At the LDA level, the potassium hexabromoiridate(001) surface (C2/m) (11.9-Å-thick slab) shows a magnetization M of 0.08 Bohr magnetons per atom. According to r2SCAN, the Pd1 Rb2 Se2(100) surface (Immm) (7.6-Å-thick slab) has an average nearest-neighbour interatomic distance of 2.785 Å, a film thickness (nucleus to nucleus) of 6.484 Å and a shortest interatomic distance of 2.356 Å. At the HSE06+D3 level, Ag1 C1 N1 O1 (Cmcm) (remark: doubtful: it relaxed to a cell whose proportions differ from the given one's by over 8%) shows a theoretical largest energy gap near the Fermi level of 3.592 eV and a theoretical E$_{gap}$ (HOMO-LUMO) of 3.592 eV. When it is measured, the optical gap is 4.0 eV (optical). At the HSE06 level, a neutral nickel antisite on the silicon site (site 2 of 2) in Ni1 Si3 Zr2 (Fmmm) (24 atoms per supercell) shows a density of states within about 0.4 eV of the Fermi energy of 0.328 states/eV per atom. At the r2SCAN level, the Cl1 I1 Pb1(100) surface (P4/nmm) (9.5-Å-thick slab) shows an ionisation energy of 6.80 eV. At the r2SCAN level, the Cs1 K2 O4 Os1(100) surface (I$\bar{4}$m2) (6.4-Å-thick slab) shows an average nearest-neighbour interatomic distance of 2.169 Å, a film thickness (nucleus to nucleus) of 4.637 Å and a shortest interatomic distance of 1.803 Å. According to TASK, the Li2 O3 Ta1(010) surface (C2/m) (8.8-Å-thick slab) has an ionisation energy of 3.72 eV. At the HSE12s level, the B3 Nb2(001) surface (Cmcm) (4.7-Å-thick slab) (remark: doubtful: it includes the strain energy of another functional's geometry) shows a surface energy per unit area of 3.51 J m-2. At the PET-OMat-S (machine-learned potential) level, Sc6Sb2P (P-62m) shows a bulk modulus of 81 GPa. At the r2SCAN+SOC level, the Nb2 Se1(100) surface (C2/m) (13.9-Å-thick slab) (remark: doubtful: it includes the strain energy of another functional's geometry) shows a surface energy per unit area of 0.97 J m-2. At the r2SCAN+rVV10 level, Ti3Ni2AgAl15 (Cm) shows a density of states within about 0.4 eV of the Fermi energy of 0.469 states/eV per atom and an enthalpy of mixing ΔH$_{mix}$ from the R3m end members TiNiAl$_{5}$ and TiAgAl$_{5}$ of 11.43 meV/atom. According to SCAN, Al4 S1 Se5 (Cm) (remark: doubtful: it includes the strain energy of another functional's geometry) has an enthalpy of mixing ΔH$_{mix}$ from the Imm2 end members Al$_{2}$S$_{3}$ and Al$_{2}$Se$_{3}$ of 2.128 meV/atom. According to TASK, the Be1 Hg3 Te4(100) surface (I$\bar{4}$2m) (6.3-Å-thick slab) has an ionisation energy of 5.60 eV. According to TM, Pt2CuAl (P4/mmm) has a density of states within about 0.4 eV of the Fermi energy of 0.211 states/eV per atom. According to r2SCAN, the Pd3 S1(100) surface (Cmcm) (11.0-Å-thick slab) has a surface energy per unit area of 1.38 J m-2. At the r2SCAN level, the Ag2 Au6 Ge1(010) surface (Cmmm) (14.1-Å-thick slab) shows a surface energy per unit area of 0.98 J m-2. According to r2SCAN, the N2 Ta1 Y1(010) surface (Pnma) (8.0-Å-thick slab) has a surface energy per unit area of 2.10 J m-2. At the r2SCAN level, a sulfur atom occupying a selenium lattice site (site 4 of 7) in Pb6 Se7 Sn2 Te1 (Pm) (sublattice concentration 1/14) shows a theoretical largest energy gap near the Fermi level of 0.505 eV and a theoretical E$_{gap}$ (HOMO-LUMO) of 0.505 eV. At the MACE-MPA-0 (machine-learned potential) level, a neutral Cu vacancy (site 2 of 4) in Cu9Zn2Ge (P4/mmm) (48-atom cell, from the pure elements) shows a formation energy E$_{f}$ of 0.92 eV. According to HSE06, Au1 Ca1 Zn3 (Cmcm) has a density of states within about 0.2 eV of the Fermi energy of 0.359 states/eV per atom. According to HSE06, the (010) surface of Ni5Si (Pmmn) (10.9 Å film) (remark: doubtful: the cells may be in different spin or electronic states, so their differences needn't come from the stated change) has a magnetization M of 0.50 Bohr magnetons per atom. According to LDA, C3 Ru2 Ta2 (P$\bar{1}$) has a density of states within about 0.4 eV of the Fermi energy of 0.400 states/eV per atom. At the r2SCAN+SOC level, the In1 Sr1 Zn2(11$\bar{2}$0) surface (R3m) (8.8-Å-thick slab) (remark: doubtful) shows a density of states within about 0.2 eV of the Fermi energy of 0.548 states/eV per atom. At the HISS level, the Br5 In1 K4(001) surface (I4/m) (9.8-Å-thick slab) shows an EA of 1.57 eV.